{"compound": "LaAgOS", "space_group": "#129", "method": "r2SCAN", "remark": "without LO-TO splitting", "top optical phonon [cm⁻¹]": 461}
{"compound": "K2Zn(NH2)4", "space_group": "P-1", "method": "r2SCAN", "remark": "without LO-TO splitting", "top optical phonon [cm⁻¹]": 3476}
{"compound": "pyrochlore-type Pd2In2O7", "method": "r2SCAN", "remark": "without LO-TO splitting", "top optical phonon [cm⁻¹]": 720}
{"compound": "CsHg2Br5", "space_group": "#11", "method": "r2SCAN+rVV10", "remark": "without LO-TO splitting", "top optical phonon [cm⁻¹]": 247}
{"compound": "K2PdP2", "space_group": "#63", "method": "r2SCAN+rVV10", "remark": "without LO-TO splitting", "top optical phonon [cm⁻¹]": 503}
{"compound": "SnS2O6F2", "space_group": "#14", "method": "r2SCAN+rVV10", "remark": "without LO-TO splitting", "top optical phonon [cm⁻¹]": 1332}
{"compound": "spinel ZnIn2O4", "space_group": "Fd-3m", "method": "r2SCAN", "remark": "without LO-TO splitting", "top optical phonon [cm⁻¹]": 596}
{"compound": "BaHgGeSe4", "space_group": "Ama2", "method": "r2SCAN+rVV10", "remark": "without LO-TO splitting", "top optical phonon [cm⁻¹]": 296}
{"compound": "KZnAs", "space_group": "#194", "method": "r2SCAN+rVV10", "remark": "without LO-TO splitting", "top optical phonon [cm⁻¹]": 245}
{"compound": "Ir3Si4", "space_group": "#62", "method": "r2SCAN", "remark": "without LO-TO splitting", "top optical phonon [cm⁻¹]": 485}
{"compound": "Sc9Al3N2", "space_group": "#164", "method": "r2SCAN", "remark": "without LO-TO splitting", "top optical phonon [cm⁻¹]": 491}
{"compound": "gamma-BaAlF5", "method": "r2SCAN", "remark": "without LO-TO splitting", "top optical phonon [cm⁻¹]": 731}
{"compound": "Na4Ga3Ge3O12(BH4)", "space_group": "P-43n", "method": "r2SCAN", "remark": "without LO-TO splitting", "top optical phonon [cm⁻¹]": 2390}
{"compound": "CaCuIrO5", "space_group": "#1", "method": "r2SCAN", "remark": "without LO-TO splitting", "top optical phonon [cm⁻¹]": 725}
{"compound": "Ca2CrRuO6", "space_group": "#12", "method": "r2SCAN+U", "remark": "without LO-TO splitting", "top optical phonon [cm⁻¹]": 767}
{"compound": "Ca2HfSnN4", "space_group": "#10", "method": "r2SCAN", "remark": "without LO-TO splitting", "top optical phonon [cm⁻¹]": 632}
{"compound": "YCu2O4", "space_group": "#15", "method": "PBEsol+U", "remark": "without LO-TO splitting", "top optical phonon [cm⁻¹]": 633}
{"compound": "Y(HF)(BF4)2F", "space_group": "#11", "method": "r2SCAN", "remark": "has imaginary modes; without LO-TO splitting", "top optical phonon [cm⁻¹]": 3282}
{"compound": "KLiZnO2", "space_group": "#12", "method": "r2SCAN", "remark": "without LO-TO splitting", "top optical phonon [cm⁻¹]": 603}
{"compound": "RhAsS", "space_group": "#29", "method": "r2SCAN", "remark": "without LO-TO splitting", "top optical phonon [cm⁻¹]": 386}
{"compound": "K3MoO(SH)S3", "space_group": "#31", "method": "r2SCAN+rVV10", "remark": "without LO-TO splitting", "top optical phonon [cm⁻¹]": 2630}
{"compound": "KH4F5", "space_group": "#88", "method": "r2SCAN", "remark": "without LO-TO splitting", "top optical phonon [cm⁻¹]": 3404}
{"compound": "NdFeO3", "space_group": "#62", "method": "r2SCAN+U", "remark": "without LO-TO splitting", "top optical phonon [cm⁻¹]": 659, "experiment": "highest zone-centre phonon 647.5 cm⁻¹ (single crystal, 300 K, polarized Raman)"}
{"compound": "Cs3Ac3ThSe8", "space_group": "#166", "method": "r2SCAN+rVV10", "remark": "without LO-TO splitting", "top optical phonon [cm⁻¹]": 167}